Computed values

Crystal; Symmetry; lab value; Functional; Remark; Heat of formation [eV per atom]
molybdenum ditelluride (MoTe2); Pa-3; MoTe2 (P21/m): formation enthalpy = -84 kJ/mol, or -0.2902 eV/atom (powder, 298.15 K, quoted from O'Hare and Hope); r2SCAN; doubtful: it includes the strain energy of another functional's geometry; -0.06